Computed values

Formula & Symmetry & System & Method & Remark & Result & measured \\
\hline
Sc2Al3N5 & Imm2 & - & DFT (r2SCAN) & - & static ε$_{r}$ 10 & Al0.6Sc0.4N (wurtzite, P63mc): static permittivity 28 (film, along c, resonator static capacitance fitted with FEM) \\
InZn$_{2}$AgSe$_{4}$ & I$\bar{4}$2m, no. 121 & - & hybrid DFT (HSE06) & - & ΔH$_{f}$ -0.7 eV/atom & - \\
Zn$_{3}$HgBeS$_{3}$Te$_{2}$ & Cm, no. 8 & - & DFT-PBEsol & - & ΔH$_{f}$ -0.5 eV/atom & - \\
Pt$_{3}$Mo$_{5}$ & Cmmm, no. 65 & - & HSE03 & - & theoretical E$_{g}$ 0.0 eV & - \\
Fe$_{2}$SrSb$_{2}$ & P$\bar{3}$m1, no. 164 & - & DFT-PBEsol & - & aggregate shear-wave velocity V$_{S}$ 1.687 km s⁻¹; elastic-constant Debye temperature T$_{D}$ 198.7 K & - \\
ZnCd3S2Te2 & Cm & - & DFT-PBEsol & without LO-TO splitting & highest optical phonon frequency at Γ 297 cm⁻¹ & - \\
Sc2N & R-3m & - & hybrid DFT (HSE06) & - & elastic-constant Debye temperature T$_{D}$ 536.2 K & - \\
B$_{5}$PAs$_{2}$Sb$_{2}$ & Imm2, no. 44 & - & DFT (r2SCAN) & - & ΔH$_{f}$ 0.1 eV/atom & - \\
CdAs$_{2}$ & Pna2$_{1}$, no. 33 & - & DFT-PBEsol & - & volume per atom 27 A^3/atom & - \\
AlScCu$_{2}$Se$_{4}$ & I$\bar{4}$2m, no. 121 & ε$_{biax}$ = +1.5% in the (001) plane & Hartree-Fock & - & theoretical smallest valence-to-conduction band gap at the same k-point 8.954 eV & - \\
CaBa$_{3}$Se$_{4}$ & P4/mmm, no. 123 & uniaxial [110] strain of -4.5% & DFT-PBEsol & - & lowest optical-branch frequency at the BZ center (negative for an imaginary mode) 36.02 cm⁻¹; mean high-frequency relative permittivity 5.724; polarization-averaged long-wavelength refractive index 2.392 & - \\
3C-SiC & F$\bar{4}$3m, no. 216 & - & AFQMC & - & cohesive energy E$_{c}$ 6.467 eV/atom & cohesive energy 6.34 eV per atom (β (cubic)) \\
Ag$_{2}$TeI$_{4}$ & I4/m, no. 87 & +1.6% (100) biaxial strain, out-of-plane dimension fixed & SOGGA11-X & - & theoretical smallest valence-to-conduction band gap at the same k-point 4.054 eV & - \\
PbCdTeO$_{6}$ & P312, no. 149 & - & r2SCAN+rVV10 & - & theoretical smallest valence-to-conduction band gap at the same k-point 1.557 eV & - \\
Bi$_{2}$HfBa & R$\bar{3}$m, no. 166 & ε$_{biax}$ = +1% in the (0001) plane & DFT (r2SCAN) & - & lowest optical-branch frequency at the BZ center (negative for an imaginary mode) 70.16 cm⁻¹ & - \\
Ca$_{2}$O$_{2}$Cl$_{3}$ & C2/m, no. 12 & uniaxial [100] strain of -3% & hybrid DFT (HSE06) & - & lowest optical-branch frequency at the BZ center (negative for an imaginary mode) 87.78 cm⁻¹ & - \\
AgGaSeTe & Cc & at 3 GPa & DFT (r2SCAN) & without LO-TO splitting & highest optical phonon frequency at Γ 249 cm⁻¹ & - \\
Pd$_{2}$YMg$_{2}$ & I4/mmm, no. 139 & - & r2SCAN+rVV10 & - & density of states N(E) averaged over approximately E$_{F}$ ± 0.2 eV 0.477 states/eV per atom & - \\
Cu$_{2}$Mg$_{2}$Ba$_{3}$P$_{4}$ & P$\bar{3}$m1, no. 164 & - & optPBE-vdW & - & ΔH$_{f}$ -0.9 eV/atom & - \\
Ga$_{2}$BaSe$_{2}$Te$_{2}$ & Cccm, no. 66 & - & r2SCAN+SOC & - & ΔH$_{f}$ -1.1 eV/atom & - \\
IrLu & P6$_{3}$/mmc, no. 194 & uniaxial [0001] strain of -1.2% & AM05 & - & volume per atom 21 A^3/atom & unstrained IrLu (Pm-3m): volume 18.46 Å³/atom (diffraction) \\
Pd$_{8}$TeS & P$\bar{4}$, no. 81 & -2.4% (001) biaxial strain, out-of-plane dimension fixed & HSE12s & - & density of states N(E) averaged over approximately E$_{F}$ ± 0.2 eV 0.322 states/eV per atom; strain energy 19.29 meV per atom; direction-averaged in-plane stress σ$_{ip}$ (positive for tension) -8.749 GPa & - \\
SnHfS$_{4}$ & P3m1, no. 156 & - & HSE06+D3 & - & unit cell dimension a 3.632 Å; cell length c 12.16 Å; mass per unit volume 5.083 g cm⁻³; average distance from each atom to its closest neighbor 2.544 Å; shortest S–neighbor distance in the first coordination shell 2.536 Å; maximum distance from S to its first-shell neighbors 2.553 Å & - \\
AlZn$_{2}$AuLa & Imm2, no. 44 & - & PET-OMat-S (machine-learned potential) & - & Hill shear modulus 23.35 GPa; aggregate Young's modulus Y (VRH) 63.57 GPa; Hill-averaged Poisson ratio 0.361; polycrystalline P-wave velocity 3.675 km s⁻¹; aggregate shear-wave velocity V$_{S}$ 1.714 km s⁻¹; elastic-constant Debye temperature T$_{D}$ 209.5 K & - \\
GaIrV & I4mm, no. 107 & - & AM05 & - & density of states N(E) averaged over approximately E$_{F}$ ± 0.2 eV 0.770 states/eV per atom; ⟨v$_{F}$⟩ 2.945 10⁵ m/s; direction-averaged Drude plasma frequency 4.111 eV; ħω_p,ab 3.498 eV; free-carrier plasma energy in the c direction 5.120 eV; directionally averaged resistivity–mean free path product 10.84 10⁻¹⁶ Ω m² & - \\
In$_{2}$Sc$_{3}$La$_{2}$N$_{7}$ & R3m, no. 160 & - & DFT-PBEsol & - & lowest optical-branch frequency at the BZ center (negative for an imaginary mode) 43.64 cm⁻¹ & - \\
SnCdS2 & C2 & - & DFT-PBEsol & - & lowest optical-branch frequency at the BZ center (negative for an imaginary mode) 52.98 cm⁻¹ & - \\
MgWO4 & I41/a & - & PET-OMat-S (machine-learned potential) & without LO-TO splitting & highest optical phonon frequency at Γ 840 cm⁻¹ & MgWO4 (wolframite, P2/c): highest zone-centre phonon 916.8 cm⁻¹ (298 K, highest Raman-active mode, Ag; infrared modes not listed, Raman spectroscopy) \\
WK$_{3}$S$_{4}$ & I$\bar{4}$3m, no. 217 & - & DFT (LDA) & - & ΔH$_{f}$ -1.1 eV/atom & - \\
BeO & P4$_{2}$/mnm, no. 136 & uniaxial [001] strain of +0.5% & GLLB-SC & - & theoretical smallest valence-to-conduction band gap at the same k-point 10.91 eV & unstrained BeO (P63mc): band gap 10.6 eV \\
Co$_{4}$NiNb & F$\bar{4}$3m, no. 216 & in the NbRhCo$_{4}$ lattice & DFT-PBEsol & - & density of states N(E) averaged over approximately E$_{F}$ ± 0.2 eV 1.746 states/eV per atom; spin polarization around the Fermi energy -67.61 %; largest on-site spin moment 1.162 Bohr magnetons & - \\
PdPtSi & F$\bar{4}$3m, no. 216 & - & PET-OMAD-S (machine-learned potential) & - & bulk modulus B 197 GPa & - \\